When ScZrSnN (space group P-3m1, trigonal) (constrained to the ScTiSnN lattice) is calculated with DFT-PBEsol, the electrical resistivity at 300 K is 14.1 μΩ-cm.
We ran DFT-PBEsol on NbW (space group Cmmm, orthorhombic) (at p = 7.5 GPa) and found that its electrical resistivity at 300 K is 3.9 μΩ-cm.
We ran DFT (r2SCAN) on Ta4Al (space group I4/m) and found that its electrical resistivity at 300 K is 47.2 μΩ-cm.
We ran DFT-PBEsol on Sc2ZrN3 (space group Immm, orthorhombic) and found that its electrical resistivity at 300 K is 10.4 μΩ-cm.
When CuInSn (space group P42/mmc) is calculated with DFT (r2SCAN), the electrical resistivity at 300 K is 8.2 μΩ-cm.
We ran DFT-PBEsol on YCuIn3 (space group I4mm, tetragonal) and found that its electrical resistivity at 300 K is 20.7 μΩ-cm.
When B2 RuAl (space group Pm-3m) (-4.5% uniaxial strain along [111], other dimensions held) is calculated with DFT (r2SCAN), the electrical resistivity at 300 K is 6.1 μΩ-cm. As measured, unstrained RuAl (Pm-3m) has a resistivity of 14.3 μΩ cm (polycrystal, 300 K, van der Pauw).
We ran DFT-PBEsol on CuZrSn (space group P63mc, hexagonal) and found that its electrical resistivity at 300 K is 48.7 μΩ-cm.
When RuNiZnGa (space group F-43m, cubic) is calculated with DFT (r2SCAN), the electrical resistivity at 300 K is 5.1 μΩ-cm.
When La2AgGa3 (space group Cm, monoclinic) is calculated with DFT (r2SCAN), the electrical resistivity at 300 K is 69.6 μΩ-cm.
We ran DFT-PBEsol on ordered WNbSi1.5Ge0.5 (space group Pm, monoclinic) and found that its electrical resistivity at 300 K is 26.7 μΩ-cm.
We ran DFT-PBEsol on HfTiZrPd (space group P4mm, tetragonal) and found that its electrical resistivity at 300 K is 37.3 μΩ-cm.